DFT results

Crystal & Space group & Functional & Volume [Å³/atom] & lab value \\
\hline
L12 YPd3 & Pm-3m & r2SCAN & 17.2 & volume = 16.74 Å³/atom (diffraction) \\
ZnAl2SnN4 & Cm & PET-OMat-S (machine-learned potential) & 12.2 & - \\
IrMn$_{2}$ & C2/m, #12 & MACE-MPA-0 (machine-learned potential) & 12.2 & - \\
Lu$_{4}$O$_{12}$RhSc$_{2}$ & P1, #1 & MACE-MPA-0 (machine-learned potential) & 12.4 & - \\